Calculated properties

[r2SCAN] K₃PdH₅ (P4/mbm): calculated least direct gap = 3.33 eV
[HSE06] (C₃H₃N₃)₂(I₂) (P-1): calculated least direct gap = 2.53 eV
[HSE06] Rb2Zn3SiP4 (C222): calculated least direct gap = 1.41 eV
[r²SCANh] BC₂N (Pmmn): calculated least direct gap = 2.10 eV, density = 2.19 g/cm³, energy above competing phases = 255 meV/atom
[HSE06] Li₂SrP₄O₁₂ (C2): calculated least direct gap = 7.20 eV, density = 2.55 g/cm³
[r²SCAN+rVV10] tantalum oxytrifluoride (P-1): calculated least direct gap = 4.51 eV
[r²SCAN+rVV10] thallium lead iodide (Cmcm): calculated least direct gap = 2.44 eV; vs measured: band gap = 2.25 eV (single crystal)
[HSEsol] RbTaSe3 (P63mc): calculated least direct gap = 0.33 eV, density = 5.82 g/cm³